Computed values

When ordered K0.5Li0.5TaO3 [R32, #155] (4.5 GPa) is calculated with PET-MAD-S 1.6+D3(BJ) (machine-learned potential), the atomic volume is 12 Å^3/atom.
When ordered Sc0.25Ga0.25Al0.5N [P-42m, #111] (-1.6% (001) biaxial strain) is calculated with DFT (PBE), the atomic volume is 12 Å^3/atom.
Experimentally, Se (P3221) has a volume of 27.26 Å³/atom (diffraction). We ran PET-OMAD-S+D3(BJ) (machine-learned potential) on trigonal Se [P3221] (remark: doubtful: it relaxed to a cell whose proportions differ from the given one's by over 8%) and found that its atomic volume is 22 Å^3/atom.
Experimentally, unstrained Te (P3221) has a volume of 33.77 Å³/atom (diffraction). We ran DFT (PBE) on trigonal Te (-0.75% [11-20] uniaxial strain) and found that its atomic volume is 35 Å^3/atom.
When AlGaInP3 [Imm2, #44] is calculated with DFT (PBE), the atomic volume is 23 Å^3/atom.
We ran MACE-MPA-0+D3(BJ) (machine-learned potential) on GaAlS3 [Pmn21] and found that its atomic volume is 23 Å^3/atom.
When ordered Hf0.5Zr0.5SiO4 [I-4m2, #119] (+1% [001] uniaxial strain) is calculated with DFT (PBE), the atomic volume is 11 Å^3/atom.
We ran AM05 on LuF3 [P-3m1, #164] (12 GPa) and found that its atomic volume is 13 Å^3/atom.